Simulation summary

compound; symmetry; measured; method; computed VBM–CBM gap [eV]
tetragonal Tl2CdSnSe4; I-42m, tetragonal; band gap = 1.39 eV (optical); HSE06; 1.11
rhombohedral Ca2BiCl; R-3m, rhombohedral; -; r2SCANh; 1.30